Simulation summary

| formula | space group | functional | cell volume per atom [Å³ per atom] | measured |
|---|---|---|---|---|
| HfNbMo2Co4Si4 | Pm | LDA | 12.6 | - |
| La2 O6 Sc1 Ti1 | I4/m, No. 87 | r2SCAN | 12.7 | - |
| C1 Si7 | P-43m, No. 215 | optB88-vdW | 17.6 | - |
| Ba2 O6 Sn1 Ti1 | P4/mmm, No. 123 | rigid-ion Morse (force field) | 13.4 | - |
| Co2 Ni1 Pt1 | Cmmm, No. 65 | PBEsol | 11.8 | - |
| CuAu-ordered In₀.₅Ga₀.₅P | P-4m2, No. 115 | PET-MAD-S 1.6 (machine-learned potential) | 22.9 | - |
| LuTaS2Se2 | Pm | PBE+D3(BJ) | 22.6 | - |
| SrCa3Mg8 | P3m1 | PBE | 29.0 | - |
| Heusler MnNi2Ge | Fm-3m | MACE-MPA-0 (machine-learned potential) | 12.3 | - |
| Co1 Fe4 | I4/m, No. 87 | EAM (force field) | 11.6 | - |
| As3 Ga1 Ti2 | P-6m2, No. 187 | PBE | 19.6 | - |
| scandium oxide | R-3c, No. 167 | MACE-MPA-0 (machine-learned potential) | 12.0 | Sc2O3 (Ia-3): volume 11.80 Å³/atom (diffraction) |
| zircon-type BTaO₄ | - | PBEsol | 8.9 | volume 8.82 Å³/atom (diffraction) |
| ScGa3O6 | R3 | SevenNet-0 (machine-learned potential) | 10.5 | - |
| cinnabar cadmium telluride | P3₁21, No. 152 | MACE-MPA-0 (machine-learned potential) | 32.2 | CdTe (F-43m): volume 34.01 Å³/atom (diffraction) |
| yttrium oxide | R-3c, No. 167 | SevenNet-l3i5 (machine-learned potential) | 15.0 | Y2O3 (Ia-3): volume 14.81 Å³/atom (diffraction) |
| wurtzite MgTe | P63mc | PET-MAD-S 1.6 (machine-learned potential) | 33.8 | volume 32.42 Å³/atom (diffraction) |
| C5 Nb2 Si3 | Imm2, No. 44 | PBEsol | 11.8 | - |
| ordered AlS₀.₅Se₀.₅ | P-6m2, No. 187 | MACE-MPA-0+D3(BJ) (machine-learned potential) | 23.5 | - |
| Si2CGe | P3m1 | PET-MAD-S 1.6 (machine-learned potential) | 15.1 | - |
| half-Heusler lithium zinc antimonide | - | PET-MAD-S 1.6 (machine-learned potential) | 21.1 | - |
| Pd1 Sn4 | Ccce, No. 68 | BLYP | 27.8 | volume 23.55 Å³/atom (diffraction) |
| NiCuAl | F-43m | PBE | 14.5 | - |
| In5P3As2 | I-4m2 | PBEsol | 26.5 | - |